formula	symmetry	system	measured	theory	remark	result
Zn2AsBr	I-42d	-	-	r2SCAN+rVV10	-	mean atomic volume 24.4 A^3/atom
SrPdO3	P6322	-	-	r2SCAN+D3(BJ)	-	average ε∞ 4.834; zero-frequency electronic refractive index (directional average) 2.199
MoPAs	Cmc21	-	-	r²SCAN	-	average DOS within approximately ±0.2 eV of the Fermi level 0.162 states/eV per atom
Nb2Rh4ZnHg	Cmmm	-	-	GGA-PBEsol	-	average DOS within approximately ±0.4 eV of the Fermi level 0.429 states/eV per atom; polycrystalline shear modulus in the Voigt-Reuss-Hill approximation 84.13 GPa; Young's modulus E in the Hill approximation 224.9 GPa; maximum zone-centre phonon frequency ω_max of the modelled cell 230.0 1/cm; energy of mixing ΔE_mix (reference states: NbRh₂Zn and NbRh₂Hg, both in space group I4/mmm) 12.61 meV atom⁻¹; Poisson's ratio (Voigt–Reuss–Hill average) 0.337
PdPtF₆	R-3	+1% uniaxial strain along [0001], other dimensions held	-	r²SCAN	-	theoretical band gap Eg 0.00 eV
ordered LaIn₀.₅Al₀.₅	P4/mmm	-	-	r²SCAN	-	mass density 5.936 g/cc; mean NN distance 3.344 Å; lattice parameter along the a axis 3.870 Å; unit cell dimension c 7.839 Å; mean distance d_avg of the 8 nearest atoms from the Al site 3.323 Å
potassium aluminium molybdate	P-3m1	-	density = 3.4 g/cm³ (X-ray density), a = 5.545, c = 7.07 Å	HSE06	-	mass density 3.312 g/cc; mean NN distance 1.854 Å; lattice parameter along the a axis 5.551 Å; unit cell dimension c 7.252 Å; mean distance d_avg of the 12 nearest atoms from the K site 3.076 Å
trizinc divanadate	P-1	-	-	GGA-PBEsol	without LO-TO splitting	highest-frequency Γ mode without LO–TO splitting 894 1/cm
Nb5VN3	Cm	-	-	LDA	doubtful: it includes the strain energy of another functional's geometry	E_f -1.19 eV/atom
CaCu	Cmcm	on the lattice of SrCu	-	SevenNet-0 (machine-learned potential)	-	softest optical mode frequency at q = 0 (negative if unstable) 85.50 1/cm
InSiTe₂S	C2	-	-	BEEF-vdW	-	E_f -0.34 eV/atom
ZnSbI	Cmcm	-	-	r2SCAN+D3(BJ)	-	E_f -0.48 eV/atom
ordered Cs₀.₅K₀.₅ZnP	P-3m1	-	-	mTASK	-	theoretical band gap Eg 2.08 eV
chalcopyrite-type LiPN₂	-	-	-	PET-OMAD-S (machine-learned potential)	-	elastic constant C44 147.8 GPa; Poisson's ratio (Voigt–Reuss–Hill average) 0.203; longitudinal acoustic velocity (polycrystalline average) 9.517 km s⁻¹; shear sound speed (polycrystalline) 5.809 km s⁻¹; Debye temperature from elastic wave velocities 906.8 K
ZrSbSe	Immm	-	-	GGA-PBEsol	-	theoretical band gap Eg 0.00 eV
Pd₃Cu₂AuIn₆	R-3	-	-	HSE06	-	E_f -0.33 eV/atom
bcc vanadium metal	-	+1.5% uniaxial strain along [111], other dimensions held	-	BLYP	-	bulk resistivity × MFP, basal plane 3.577 10⁻¹⁶ Ω m²; ρ × λ parallel to the c axis 3.503 10⁻¹⁶ Ω m²; energy relative to the unstrained structure 1.950 meV atom⁻¹; uniaxial stress (+ tensile, − compressive) 2.220 GPa
zirconium orthogermanate	Cmmm	-	-	SevenNet-l3i5 (machine-learned potential)	-	polycrystalline shear modulus in the Voigt-Reuss-Hill approximation 98.55 GPa; Young's modulus E in the Hill approximation 254.6 GPa; Poisson's ratio (Voigt–Reuss–Hill average) 0.292; longitudinal acoustic velocity (polycrystalline average) 7.831 km s⁻¹; shear sound speed (polycrystalline) 4.247 km s⁻¹; Debye temperature from elastic wave velocities 624.3 K
Ti3Ru2In3	P-62m	-	-	r²SCAN	-	phonon-limited basal-plane resistivity at room temperature 98.02 uOhm cm; phonon resistivity ρph parallel to c at room temperature 53.27 uOhm cm; λe-ph 0.761; electron mean free path (EMFP) at room temperature 2.470 nm
Mg₃ScGaO₆	R3m	-	-	r2SCAN+D3(BJ)-ATM	-	conduction-band effective mass 0.52 m0
Ti₂N₂S	I4/mmm	on the lattice of Hf2N2S	-	GGA-PBEsol	-	softest optical mode frequency at q = 0 (negative if unstable) -168.6 1/cm
Au₂CdSiSeTe₃	Cm	-	-	BEEF-vdW	-	mean atomic volume 30.8 A^3/atom
tin monocarbide	Cm	-	-	PET-OMat-S (machine-learned potential)	-	mean atomic volume 16.8 A^3/atom
Mg₃Hf₄Zr₂	P-1	at 4 GPa	-	GGA-PBEsol	-	mean atomic volume 21.2 A^3/atom
Y₂Ag₃	I4/mmm	-	-	GAM	-	theoretical band gap Eg 0.00 eV
Ba2MnH7	Cm	-	-	r²SCAN	-	E_f -0.42 eV/atom
MgCdSn2P4	I-4	-	-	HISS	-	mean atomic volume 24.8 A^3/atom
Hf₂V₃NbN₆	P-6m2	on the lattice of Hf2Ta3NbN6	-	LDA	-	average DOS within approximately ±0.4 eV of the Fermi level 0.481 states/eV per atom
Y6Zn4AlGa	C2/m	-	-	r²SCAN	-	mean Ga–neighbor distance (8 nearest neighbors) 3.080 Å; mean Al–neighbor distance (8 nearest neighbors) 3.119 Å
RaSnO3	Pm-3m	-	-	GGA-PBEsol	-	polycrystalline shear modulus in the Voigt-Reuss-Hill approximation 94.28 GPa; Young's modulus E in the Hill approximation 232.7 GPa; elastic constant C11 263.5 GPa; elastic constant C12 86.75 GPa; elastic constant C44 98.46 GPa
BaIn₂	Imma	+1.5% biaxial strain in the (001) plane	-	MACE-MPA-0 (machine-learned potential)	-	mean atomic volume 33.5 A^3/atom
Ca₂LaInN	P4/mmm	-	-	HISS	-	average DOS within approximately ±0.2 eV of the Fermi level 0.523 states/eV per atom